First-principles data

Calculations on triclinic C6H9N5Pd in P-1, No. 2 with r²SCAN+D3(BJ) yield a V/N of 10 Å³/atom. When C6H9N5Pd (P-1) is measured, the volume is 10.02 Å³/atom (150 K, diffraction).